DFT results

With SevenNet-l3i5 (machine-learned potential), we obtain for the gallium aluminum nitride GaAl5N6 in P31m (remark: without LO-TO splitting) a highest Γ-point phonon frequency of 717 1/cm.
Calculations on an ultrathin sheet of boron nitride (BN) (biaxially strained in plane by +1.5%) with PBEsol (remark: without LO-TO splitting) yield a highest Γ-point phonon frequency of 1284 1/cm.
With MACE-MPA-0 (machine-learned potential), we obtain for cubic CsPbF3 in Pm-3m (+0.75% biaxial strain in the (001) plane) (remark: without LO-TO splitting) a highest Γ-point phonon frequency of 139 1/cm.
Experimentally, Si0.75Ge0.25 (diamond-type random alloy, Fd-3m) has a highest zone-centre phonon of 502 cm⁻¹ (film, 300 K, Raman scattering). With LDA, we obtain for GeSi3 in R3m (at 4 GPa) (remark: without LO-TO splitting) a highest Γ-point phonon frequency of 524 1/cm.
With PBEsol, we obtain for Pb2SSe in R-3m (remark: without LO-TO splitting) a highest Γ-point phonon frequency of 189 1/cm.
With CHGNet 0.3.0 (machine-learned potential), we obtain for half-Heusler MgNiBi (remark: without LO-TO splitting) a highest Γ-point phonon frequency of 164 1/cm.
Calculations on LiCuO in Cmme with SevenNet-l3i5 (machine-learned potential) (remark: without LO-TO splitting) yield a highest Γ-point phonon frequency of 705 1/cm.
Calculations on the mercury zinc selenide HgZnSe2 in P3m1 with PBEsol (remark: without LO-TO splitting) yield a highest Γ-point phonon frequency of 209 1/cm.
With PET-OMat-S (machine-learned potential), we obtain for the Pt-Ni-Co compound PtNiCo2 in C2/m (remark: without LO-TO splitting) a highest Γ-point phonon frequency of 261 1/cm.
Calculations on WC-type tantalum(III) nitride (-1.2% (0001) biaxial strain) with PBEsol (remark: without LO-TO splitting) yield a highest Γ-point phonon frequency of 569 1/cm.
With PBE+D3(BJ), we obtain for the hafnium platinum sulfide HfPtS4 in P2/m (-0.75% (100) biaxial strain) (remark: without LO-TO splitting) a highest Γ-point phonon frequency of 350 1/cm.
Experiment gives Te (P3121) a highest zone-centre phonon of 141 cm⁻¹ (Raman at room temperature). With PET-MAD-S 1.6+D3(BJ) (machine-learned potential), we obtain for trigonal tellurium (remark: without LO-TO splitting) a highest Γ-point phonon frequency of 135 1/cm.
Calculations on the indium gallium antimonide In2GaSb3 in I-4m2 with PET-OMat-S (machine-learned potential) (remark: without LO-TO splitting) yield a highest Γ-point phonon frequency of 190 1/cm.
Experiment gives unstrained Mg (hcp, P63/mmc) a highest zone-centre phonon of 241 cm⁻¹ (290 K, Γ3+ mode, from force-constant fit to measured phonon data). Calculations on hcp elemental magnesium (-2.4% (11-20) biaxial strain) with PET-OMAD-S (machine-learned potential) (remark: without LO-TO splitting) yield a highest Γ-point phonon frequency of 274 1/cm.
Calculations on NiAs-type RhBi with AM05 (remark: doubtful: differences from other cells or methods may come from unequal k-meshes, smearings or other settings; without LO-TO splitting) yield a highest Γ-point phonon frequency of 205 1/cm.
With PET-MAD-S 1.6 (machine-learned potential), we obtain for the Zn-Ag-In compound Zn2Ag3In3 in P-6m2 (remark: without LO-TO splitting) a highest Γ-point phonon frequency of 166 1/cm.
In the lab, unstrained BP (zinc blende, F-43m) shows a highest zone-centre phonon of 794 cm⁻¹ (300 K, Raman scattering). Calculations on zinc blende boron monophosphide ([111] axis strained uniaxially by -1.5%) with GFN1-xTB (tight binding) (remark: without LO-TO splitting) yield a highest Γ-point phonon frequency of 804 1/cm.
With PET-OMat-S (machine-learned potential), we obtain for the Pd-Co-Ni compound PdCoNi2 in F-43m (remark: without LO-TO splitting) a highest Γ-point phonon frequency of 226 1/cm.
Calculations on MoWO5 in Amm2 with SevenNet-0 (machine-learned potential) (remark: without LO-TO splitting) yield a highest Γ-point phonon frequency of 754 1/cm.
Calculations on fluorite-type cobalt disilicide with PET-MAD-S 1.6 (machine-learned potential) (remark: without LO-TO splitting) yield a highest Γ-point phonon frequency of 305 1/cm.
In experiments on InN (F-43m), the highest zone-centre phonon is 457 cm⁻¹ (film, Raman scattering). Calculations on indium mononitride (InN) ([1-100] axis strained uniaxially by +0.75%) with PET-OMat-S (machine-learned potential) (remark: without LO-TO splitting) yield a highest Γ-point phonon frequency of 535 1/cm.
Experimentally, unstrained SiO2 (P3221) has a highest zone-centre phonon of 1157 cm⁻¹ (1.5 K, infrared reflectivity fit). With LDA, we obtain for silicon(IV) oxide (SiO2) in P3121 (+2.4% (0001) biaxial strain) (remark: without LO-TO splitting) a highest Γ-point phonon frequency of 1151 1/cm.
Calculations on the Ag-Al compound AgAl in P-6m2 (+1.6% (0001) biaxial strain) with EAM (force field) (remark: doubtful: it relaxed to a cell whose proportions differ from the given one's by over 8%; without LO-TO splitting) yield a highest Γ-point phonon frequency of 243 1/cm.
With MACE-MPA-0 (machine-learned potential), we obtain for the rubidium vanadium chloride RbVCl3 in P63/mmc ((0001) plane strained biaxially by +2.25%, remaining dimensions unchanged) (remark: without LO-TO splitting) a highest Γ-point phonon frequency of 250 1/cm.